Crystal; Space group; Case; Method; Remark; Result; observed
scheelite-type calcium molybdate; -; Er substituting for Mo (ErMo), 1 of 8 replaced; HSE06; doubtful; calculated width of the largest electronic gap close to EF 1.445 eV; undoped CaMoO4 (I41/a): band gap = 3.87 eV (powder, optical band gap)
Cs2PtH4; P42/mnm; -; r²SCAN; -; formation energy -0.5 eV per atom; -
ZrTiZnSi; F222; -; AM05; -; N(E) within ~0.4 eV of EF 0.677 states/eV per atom; -
Ag1 Cu8 In3; P3m1, No. 156; Ge substituting for In (GeIn) (next to 3 Ag, 12 Cu and 1 In), 1 of 9 replaced; HSE06; doubtful: it includes the strain energy of another functional's geometry; energy of substitution 0.8 eV; -
Pt6 Rh2 Ru1; C2/m, No. 12; -; r2SCAN+SOC; -; N(E) within ~0.2 eV of EF 1.471 states/eV per atom; -
Ba2 O6 Sn1 Zr1; Fm-3m, No. 225; -; HSE06; doubtful: two programs disagree under PBEsol; "Voigt–Reuss–Hill shear modulus 99.51 GPa; E_VRH 248.2 GPa; polycrystalline Poisson's ratio ν (Hill average) 0.247; longitudinal sound speed in the polycrystalline material 6.641 km/s; polycrystalline transverse sound velocity 3.848 km/s; θD from the mean sound velocity 523.3 K"; -
W2C; P-31m; Cr substituting for W, 1 in 18; PBEsol; -; N(E) within ~0.4 eV of EF 0.576 states/eV per atom; -
Ni5AlSe2; I4/mmm; -; mBEEF; -; N(E) within ~0.4 eV of EF 0.499 states/eV per atom; -
S2 Sc2 Se1; Immm, No. 71; (100) surface plane, d_slab = 14.9 Å; rev-vdW-DF2; -; valence band maximum below the vacuum level 5.3 eV; -
La7Bi3N2; Cmmm; (100) surface, 7.7 Å film; HSE06; -; electron work function 2.6 eV; -
Ag1 Au1 Zr2; I4/mmm, No. 139; -; PET-MAD-S 1.6 (machine-learned potential); without LO-TO splitting; top zone-centre optical mode 222 cm-1; -
MgAg2GaF7 weberite; -; O substituting for F (OF) (next to 1 Ga), 1 of 28 replaced; LDA; -; "net spin magnetisation per cell 1 Bohr magnetons; max. atomic spin moment ms 0.370 Bohr magnetons"; -